Calculated properties

[PW91] cobalt metal(111) slab (Fm-3m, no. 225), d_slab = 10.0 Å: total magnetic moment per atom = 1.66 μ_B/atom
[r2SCAN+rVV10] cobalt monoarsenide(010) slab (Pnma, no. 62), d_slab = 5.2 Å: total magnetic moment per atom = 0.31 μ_B/atom
[PBEsol] TiCrCN (R3m), (11-20) surface, 5.9 Å film (remark: not the ground state): total magnetic moment per atom = 0.00 μ_B/atom
[HSEsol] La6O12TiV (P-62m, no. 189): total magnetic moment per atom = 0.13 μ_B/atom
[PBE] CoFe (Cmmm), (010) surface, 16.1 Å film: total magnetic moment per atom = 2.25 μ_B/atom
[r2SCAN] manganese distannide (I4/mcm, no. 140): total magnetic moment per atom = 0.83 μ_B/atom
[WC] fct iron platinum(110) slab, d_slab = 11.4 Å: total magnetic moment per atom = 1.69 μ_B/atom
[LDA] Fe2Ni3(001) slab (Immm, no. 71), d_slab = 19.0 Å: total magnetic moment per atom = 1.47 μ_B/atom
[PBEsol] Pt2Ni (P-3m1): total magnetic moment per atom = 0.47 μ_B/atom
[LDA] HfS4V (P2/m, no. 10): total magnetic moment per atom = 0.14 μ_B/atom
[PBEsol] YCo5 (P6/mmm): total magnetic moment per atom = 1.18 μ_B/atom; vs experiment: saturation moment per atom = 1.333 μB (4 K, saturation magnetisation)
[r2SCAN] MgMn3Na2O8 (R-3m, no. 166): total magnetic moment per atom = 0.64 μ_B/atom
[PBEsol] Co2Pd (I4/mmm), (110) surface, 7.4 Å film: total magnetic moment per atom = 1.31 μ_B/atom
[PBEsol] PrSbTe(100) slab (P4/nmm, no. 129), d_slab = 4.3 Å: total magnetic moment per atom = 0.67 μ_B/atom
[PBE] iron palladium(11-20) slab (P-6m2, no. 187), d_slab = 5.4 Å: total magnetic moment per atom = 1.68 μ_B/atom
[PBEsol] ferrite (elemental iron): total magnetic moment per atom = 2.16 μ_B/atom; vs experiment: saturation moment per atom = 2.22 μB (magnetization)